51R-carborundum (space group R3m), +1.5% strain along [0001], no Poisson relaxation / r²SCAN+rVV10 / me*: 0.48 m0 [expt.: unstrained SiC (α, P63mc): electron mass 0.6 m_e (averaged effective mass)]
orthorhombic WMoGeSi3 (space group Amm2) / DFT (PBEsol) / a: 4.563 Å / lattice parameter b: 4.560 Å / cell length c: 7.908 Å / volumetric mass density: 8.812 g/cm^3 / nearest-neighbor distance averaged over all atoms: 2.604 Å
tetragonal rubidium calcium chloride (Rb3Ca2Cl7) (space group I4/mmm), (110) biaxial strain, ε = -1% / PET-MAD-S 1.6 (machine-learned potential) / strain energy: 0.783 meV per atom / mean in-plane stress σ∥ (positive = tensile): -0.386 GPa
baddeleyite (zirconium oxide) / DFT (r2SCAN) (remark: doubtful: it includes the strain energy of another functional's geometry) / formation energy per atom: -3.79 eV atom⁻¹ [expt.: formation enthalpy -263.04 kcal/mol (α, monoclinic, single crystal, 298.15 K)]
hexagonal strontium gallium arsenide (Sr6GaAs5) (space group P63/mcm) / PET-OMAD-S (machine-learned potential) / volume: 33.3 Å³/atom
orthorhombic ordered Sn0.25Si0.75O2 (space group Cmmm), +2.4% strain along [100], no Poisson relaxation / HSE06@PBE / theoretical Eg^dir: 5.118 eV
trigonal Al4TeSe2S (space group P3m1), (0001) biaxial strain, ε = +1.5% / CHGNet 0.3.0+D3(BJ) (machine-learned potential) / strain energy: 2.788 meV per atom / mean in-plane stress σ∥ (positive = tensile): 1.133 GPa
monoclinic InSbTe3 (space group Cm) / DFT (PBEsol) / shortest In–neighbor distance in the first coordination shell: 2.795 Å / longest In–neighbour distance in the first coordination sphere: 2.858 Å
ordered SnS1.25Se0.75, nanosheet, +0.5% in-plane uniaxial strain perpendicular to the shortest lattice vector / DFT (LDA) / strain energy: 0.140 meV per atom / σ2D (uniaxial, tensile positive): 0.344 N/m
hexagonal titanium vanadium germanide (Ti3V2Ge3) (space group P63/mcm), +1.6% strain applied along the [0001] axis / LDA (VWN) / near-Fermi-level density of states (DOS, window half-width ≈ 0.4 eV): 0.779 states/eV per atom
tetragonal ordered Ta0.5Nb0.5Co3 (space group P4/mmm) / SCAN / near-Fermi-level density of states (DOS, window half-width ≈ 0.2 eV): 0.625 states/eV per atom
KLaSiS4 (space group P21/m), -1.2% biaxial strain in the (001) plane / HSE06@PBE / theoretical energy band gap: 3.70 eV
tin(IV) selenide (SnSe2), nanosheet, +2.4% in-plane uniaxial strain perpendicular to the shortest lattice vector / DFT (PBE) / lowest zone-centre optic mode frequency (negative when imaginary): 102.4 cm⁻¹
Na2BaSi4 (space group Ima2) / HSE03 / theoretical Eg^dir: 1.497 eV
trigonal scandium copper sulfide (ScCuS2) (space group P3m1), -2.4% strain along [0001], no Poisson relaxation / DFT (PBEsol) (remark: without LO-TO splitting) / top zone-centre optical mode: 387 cm⁻¹
tetragonal lead zirconium tin oxide (Pb2ZrSnO6) (space group P4mm) / DFT (PBE) / formation energy per atom: -1.94 eV atom⁻¹
tetragonal cesium rubidium iodide (Cs2RbI3) (space group I4/mmm), +1.5% strain applied along the [001] axis / MACE-MPA-0+D3(BJ) (machine-learned potential) / strain energy: 0.908 meV per atom / tension-positive uniaxial stress: 0.351 GPa
TaSn2S3Se3 (space group P3m1), at 0.5 GPa / DFT (LDA) / near-Fermi-level density of states (DOS, window half-width ≈ 0.2 eV): 0.255 states/eV per atom
rhombohedral In3Al4P3As4 (space group R3m), (0001) biaxial strain, ε = -1.6% / PET-OMAD-S+D3(BJ) (machine-learned potential) / volume: 22.8 Å³/atom
rhombohedral lead zinc telluride (PbZnTe2) (space group R-3m) / SevenNet-l3i5 (machine-learned potential) / formation energy per atom: -0.26 eV atom⁻¹
B2 ScRu (space group Pm-3m), at 16 GPa / DFT (PBEsol) (remark: without LO-TO splitting) / top zone-centre optical mode: 254 cm⁻¹
monoclinic sodium silver aluminum sulfide (NaAgAl2S4) (space group C2/m), pressurized to 1 GPa / DFT (PBEsol) / a: 14.23 Å / lattice parameter b: 3.491 Å / cell length c: 6.032 Å / volumetric mass density: 3.796 g/cm^3 / nearest-neighbor distance averaged over all atoms: 2.487 Å / avg. NN distance at the Al site (6 neighbors): 2.417 Å
monoclinic ordered Al0.25Ga0.75N (space group Cm) / HSE06@PBE / theoretical energy band gap: 3.93 eV [expt.: Al0.25Ga0.75N (alloy, amorphous): optical gap 4.1 eV (film, from transmission cutoff near 300 nm, UV-visible transmission)]
trigonal yttrium vanadium selenide (YVSe4) (space group P3m1) / PBE+D3(BJ) (remark: doubtful) / near-Fermi-level density of states (DOS, window half-width ≈ 0.2 eV): 0.916 states/eV per atom
CdZnSe2 (space group R3m), +3% biaxial strain in the (0001) plane, other dimensions held / Stillinger-Weber (force field) (remark: without LO-TO splitting) / top zone-centre optical mode: 299 cm⁻¹
RbLiSO4 (space group P63) / MACE-MPA-0 (machine-learned potential) / stiffness matrix element C44: 21.29 GPa / νH: 0.277 / longitudinal sound velocity vl (polycrystalline): 4.610 km/s / transverse wave speed cT in a polycrystalline solid: 2.559 km/s / Debye temperature derived from elastic moduli: 338.2 K
trigonal InGaNSb (space group P3m1) / PET-OMat-S (machine-learned potential) / G_Hill: 18.02 GPa / Young's modulus E in the Hill approximation: 49.38 GPa / stiffness matrix element C11: 90.41 GPa / stiffness matrix element C12: 56.99 GPa / stiffness matrix element C13: 39.65 GPa / stiffness matrix element C33: 116.1 GPa
tetragonal BiVSi2S2 (space group P4mm) / RPBE / theoretical energy band gap: 0.00 eV
LiScF4 (space group R-3m), at 5 GPa / DFT (PBEsol) / volume: 10.4 Å³/atom
trigonal yttrium scandium aluminum nitride (YScAlN3) (space group P3m1), +2.4% strain along [1-100], no Poisson relaxation / DFT (LDA) (remark: without LO-TO splitting) / top zone-centre optical mode: 655 cm⁻¹
γ′-Fe3NiN, at the lattice parameters of Fe3PdN / MACE-MPA-0 (machine-learned potential) / G_Hill: 74.72 GPa / Young's modulus E in the Hill approximation: 193.0 GPa / stiffness matrix element C11: 261.7 GPa / stiffness matrix element C12: 100.6 GPa / stiffness matrix element C44: 71.05 GPa / νH: 0.291
tetragonal strontium titanium oxide (SrTiO3) (space group P4mm) / GW (G0W0 from PBE) / theoretical Eg^dir: 3.811 eV [expt.: SrTiO3 (cubic perovskite, Pm-3m): smallest direct gap 3.77 eV (single crystal, 300 K, spectroscopic ellipsometry)]